According to DFT-HSE06, potassium hexafluoroarsenate (KAsF₆) [No. 148] has a theoretical Eg (direct) of 8.15 eV.
At the r2SCANh level, half-Heusler ZrRhSb shows a theoretical Eg (direct) of 2.64 eV, a ρ_calc of 8.48 g/cm³ and an energy above the lowest-energy combination of other phases of -350 meV per atom.
At the DFT-HSE06 level, SrTeO4 [I41/a] shows a theoretical Eg (direct) of 4.34 eV.
At the DFT-HSE06 level, ordered GaSb₀.₅P₀.₅ [No. 122] shows a theoretical Eg (direct) of 1.71 eV and a bandgap calculated with spin–orbit coupling (SOC) of 1.51 eV.
According to DFT-HSE06, ordered MgSe₀.₇₅S₀.₂₅ [No. 160] has a theoretical Eg (direct) of 3.65 eV.
According to DFT-HSE06, bronze-phase titanium dioxide has a theoretical Eg (direct) of 4.65 eV, a ρ_calc of 3.75 g/cm³ and an energy above the lowest-energy combination of other phases of -159 meV per atom. In the lab, it shows a density of 3.73 g/cm³ (TiO2(B), monoclinic). In the lab, TiO2 (anatase, I41/amd) shows a smallest direct gap of 3.98 eV (experiment quoted from earlier work).
According to DFT-HSE06, Ga2Se2S [Imm2] has a theoretical Eg (direct) of 2.48 eV.
According to DFT-HSE06, In2VSe4 [P-3m1] has a theoretical Eg (direct) of 1.15 eV.
At the DFT-HSE06 level, layered perovskite NaLaTiO₄ shows a theoretical Eg (direct) of 4.37 eV.
According to DFT-HSE06, Rb₂P₂S₆ [No. 71] has a theoretical Eg (direct) of 2.76 eV and a bandgap calculated with spin–orbit coupling (SOC) of 2.74 eV.
According to DFT-HSE06, sodium yttrium bromide (Na₃YBr₆) [No. 14] has a theoretical Eg (direct) of 5.54 eV.
According to DFT-HSE06, chalcopyrite lithium gallium telluride has a theoretical Eg (direct) of 2.64 eV. Experiment gives it a band gap of 2.31 eV (chalcopyrite).
At the DFT-HSE06 level, Rb₂AgNbSe₄ [No. 70] shows a theoretical Eg (direct) of 2.65 eV and a bandgap calculated with spin–orbit coupling (SOC) of 2.59 eV.
At the r2SCAN+U level, CuMnCl₃ [No. 15] shows a theoretical Eg (direct) of 3.10 eV.
At the DFT-HSE06 level, magnesium hafnate (MgHfO₃) [No. 148] shows a theoretical Eg (direct) of 6.78 eV.
According to DFT-r2SCAN, rocksalt zinc sulfide has a theoretical Eg (direct) of 2.78 eV. Measurements on ZnS (zinc blende, F-43m) find a band gap of 3.7 eV.
At the DFT-HSE06 level, PbTi2O6 [C2/m] shows a theoretical Eg (direct) of 2.54 eV.
At the DFT-HSE06 level, Ca5SeS4 [I4/mmm] shows a theoretical Eg (direct) of 3.31 eV.
According to DFT-HSE06, CuZn2AlSe4 [I-42m] has a theoretical Eg (direct) of 2.24 eV.
At the DFT-HSE06 level, AgMnF6 [P-1] shows a theoretical Eg (direct) of 2.46 eV, a ρ_calc of 4.22 g/cm³ and an energy above the lowest-energy combination of other phases of -54 meV per atom.
At the DFT-HSE06 level, karrooite (MgTi2O5) [Cmcm] shows a theoretical Eg (direct) of 4.53 eV. In experiments on MgTi2O5 (Cmcm), the band gap is 3.6 eV (298 K).
According to DFT-HSE06, Pb₃TiO₅ [No. 59] has a theoretical Eg (direct) of 3.50 eV.
According to DFT-HSE06, H-LaBO3 [P21/m] has a theoretical Eg (direct) of 6.55 eV and a bandgap calculated with spin–orbit coupling (SOC) of 6.24 eV.
According to DFT-HSE06, LN-type zinc metastannate has a theoretical Eg (direct) of 3.15 eV. As measured, it has a band gap of 3.4 eV.
According to r2SCAN+rVV10, B1 potassium iodide has a theoretical Eg (direct) of 4.58 eV. In experiments on it, the band gap is 6.3 eV.
According to DFT-HSE06, thallium(III) oxide (Tl₂O₃) [No. 206] has a theoretical Eg (direct) of 0.22 eV. In the lab, it shows a band gap of 1.4 eV.
According to DFT-HSE06, magnesium selenate (MgSeO₄) [No. 62] has a theoretical Eg (direct) of 5.72 eV.
According to DFT-HSE06, Cs₃Ca₂I₂Br₅ [No. 139] has a theoretical Eg (direct) of 5.26 eV.
At the DFT-HSE06 level, MgIn₂GeN₄ [No. 82] shows a theoretical Eg (direct) of 1.98 eV.
According to DFT-HSE06, Ca[B(OH)4]2·2H2O [P2/c] has a theoretical Eg (direct) of 7.52 eV.
According to r2SCAN+rVV10, CsLiLa2S4 [Cmcm] has a theoretical Eg (direct) of 2.34 eV.
At the DFT-HSE06 level, ScB₃O₆ [No. 72] shows a theoretical Eg (direct) of 5.86 eV.